Computed values

fcc Ir (space group Fm-3m) by GGA-PBE -> density of states within about 0.2 eV of the Fermi level 0.962 states/eV per atom, mean Fermi velocity 7.583 10⁵ m/s, shear modulus (Hill average) 224.0 GPa, Young's modulus (Hill average) 553.3 GPa, elastic constant C11 588.1 GPa, elastic constant C12 228.3 GPa; vs experiment: shear modulus 209 GPa (fcc), Young's modulus 524 GPa (fcc), C11 580 GPa (fcc, 298 K), C12 242 GPa (single crystal, 300 K)
MgHgS2 (space group P4/mmm) by r²SCAN -> density of states within about 0.2 eV of the Fermi level 0.190 states/eV per atom, mean Fermi velocity 5.270 10⁵ m/s
rhombohedral Hf$_{3}$O (space group R-3c) by GGA-PBE (remark: doubtful) -> density of states within about 0.2 eV of the Fermi level 0.316 states/eV per atom
IrPd2NiGe2 (space group P-4m2), +1.6% uniaxial strain along [001], other dimensions held by GGA-PBE -> density of states within about 0.2 eV of the Fermi level 0.385 states/eV per atom, energy relative to the unstrained cell 3.123 meV/atom, uniaxial stress, positive in tension 4.319 GPa
HfNbS4, sheet by GGA-PBEsol -> density of states within about 0.2 eV of the Fermi level 0.373 states/eV per atom
antiperovskite GaMn$_{3}$C by r²SCAN -> density of states within about 0.2 eV of the Fermi level 0.440 states/eV per atom, spin polarisation near the Fermi level -36.52 %, largest spin moment on one atom 2.982 μB; vs experiment: ordered moment 1.54 μB (powder, for Mn, 150 K, neutron diffraction)
trigonal Ga$_{2}$NP (space group P-3m1), P = 4.5 GPa by rev-vdW-DF2 -> density of states within about 0.2 eV of the Fermi level 0.259 states/eV per atom
monoclinic PdIrTi$_{2}$Si$_{4}$ (space group Pm) by LAK -> density of states within about 0.2 eV of the Fermi level 0.465 states/eV per atom